Computed values

PET-MAD-S 1.6 (machine-learned potential) gives ordered W0.5Mo0.5C (No. 25) an E_form of -0.21 eV per atom.

DFT-r2SCAN gives Ga3P2As (No. 44) (at the lattice parameters of In3P2As) a bulk modulus of 19 GPa.

DFT-PBE gives a sheet of TiVO4 an E_vac − EF of 6.26 eV.

WC gives TiO2 (Pnma) a calculated band gap of 3.06 eV. In the lab, TiO2 (anatase, I41/amd) shows a band gap of 3.2 eV.

rev-vdW-DF2 predicts that SnCuO2 (No. 99) has an a-axis lattice constant of 3.849 angstrom, a lattice constant c of 4.191 angstrom, a volumetric mass density of 5.729 g/cm3 and a ⟨dNN⟩ of 2.032 angstrom.

DFT-PBE predicts that CuCoTa2 (No. 123) has a near-Fermi-level density of states (DOS, window half-width ≈ 0.2 eV) of 1.053 states/eV per atom and an average band velocity magnitude at EF of 3.344 10⁵ m/s.

HSE06@PBE predicts that AlIn5P4As2 (No. 8) (at the lattice parameters of Ga5AlP4As2) has a calculated lowest direct bandgap of 2.211 eV.

DFT-PBEsol predicts that IrTiSi4 (No. 166) has an E_form of -0.44 eV per atom.

AM05 gives TiP (No. 225) (relaxed from C2/m) (remark: doubtful: it includes the strain energy of another functional's geometry) an E_form of -1.17 eV per atom. In the lab, TiP (P63/mmc) shows a formation enthalpy of -282.8 kJ/mol (298 K).

BLYP+U gives VNiAsO6 (No. 9) a magnetization M of 0.22 μ_B/atom.

DFT-PBE predicts that Co6Nb6TaC8 (No. 175) has a largest atomic spin magnetic moment of 0.000 μB.

HSE06@PBE predicts that defect chalcopyrite CdGa2Se4 (I-4) (-0.5% biaxial strain in the (001) plane) has a calculated band gap of 2.10 eV. Experimentally, unstrained CdGa2Se4 (defect chalcopyrite, I-4) has a band gap of 2.43 eV (298 K).

DFT-HSE06 predicts that a sheet of W2S3Se (+1.5% biaxial strain in its plane) has a calculated lowest direct bandgap of 2.233 eV.

DFT-PBEsol gives TiSi2C3 (P3m1) (-4.5% biaxial strain in the (0001) plane) a calculated band gap of 0.70 eV.

DFT-PBEsol gives In2CaSi2 (No. 99) (under uniaxial strain of +0.5% in the [001] direction) an average strain perpendicular to the loading direction of -0.096 %.

PET-OMat-S (machine-learned potential) predicts that a two-dimensional (2D) nanosheet of InSe (+2% equibiaxial in-plane strain) has a lowest optical phonon frequency at Γ (imaginary shown as negative) of 35.54 cm-1.

DFT-HSE06 gives ZnSnO3 (Pnma) a calculated band gap of 3.06 eV. Experiment gives ZnSnO3 (R-3) an optical gap of 3.7 eV (at an unstated temperature, by optical absorption).

PBE+D3(BJ) predicts that W3VS8 (Imm2) (+1% uniaxial strain along [100]) has a longest W–neighbour distance in the first coordination sphere of 2.411 angstrom and an average strain perpendicular to the loading direction of -0.166 %.

DFT-PBEsol predicts that VCo2Li3O6 (No. 12) (under uniaxial strain of -2% in the [010] direction) has an average volume per atom of 8.1 A^3/atom.

DFT-PBEsol predicts that ordered Rb0.4K0.6Cl (No. 12) has a distance from rubidium to the closest atom in its first coordination shell of 3.273 angstrom and a longest Rb–neighbour distance in the first coordination sphere of 3.353 angstrom.

DFT-r2SCAN predicts that PbCu2GeS4 (No. 82) (+2.4% biaxial strain parallel to (001), zero out-of-plane strain) has a lowest optical phonon frequency at Γ (imaginary shown as negative) of 47.00 cm-1.

DFT (LDA) gives InAl5N5As (P3m1) (remark: doubtful: it includes the strain energy of another functional's geometry) an E_form of -1.23 eV per atom.

DFT-PBEsol predicts that Cr3Na3GeO8 (No. 10) (under uniaxial strain of +2% in the [010] direction) has a longest Cr–neighbour distance in the first coordination sphere of 2.013 angstrom and an average strain perpendicular to the loading direction of -0.420 %.

DFT (LDA) gives ordered Mg0.5Zn0.5Te (No. 115) a calculated band gap of 1.56 eV.

revPBE gives Ag2FBr (No. 129) (remark: doubtful: it relaxed to a cell whose proportions differ from the given one's by over 8%) a calculated lowest direct bandgap of 1.877 eV.

DFT-PBE predicts that half-Heusler MgNiBi (F-43m) (at 3 GPa) has a lowest optical phonon frequency at Γ (imaginary shown as negative) of 159.9 cm-1.

LAK gives hexagonal Ag2O (P-3m1) (+3% biaxial strain in the (0001) plane) an average volume per atom of 16.0 A^3/atom. Experimentally, unstrained Ag2O (Pn-3m) has a volume of 17.98 Å³/atom (diffraction).

PET-MAD-S 1.6 (machine-learned potential) gives ordered W0.25Mo0.75 (No. 51) (remark: without LO-TO splitting) a maximum zone-center phonon frequency (no LO-TO splitting) of 225 cm-1.

DFT-PBEsol predicts that In5Ag7 (No. 44) (under uniaxial strain of +0.8% in the [100] direction) has an average volume per atom of 19.1 A^3/atom.

PET-OMat-S (machine-learned potential) gives Zn7CuC2 (No. 123) an average volume per atom of 14.3 A^3/atom.

SevenNet-l3i5 (machine-learned potential) predicts that MnCaTe2 (No. 12) (under uniaxial strain of -0.75% in the [010] direction) has an average volume per atom of 28.9 A^3/atom.

DFT-PBE gives In2ZnSe4 (No. 82) (biaxially strained by -2% in the (001) plane) (remark: without LO-TO splitting) a maximum zone-center phonon frequency (no LO-TO splitting) of 209 cm-1.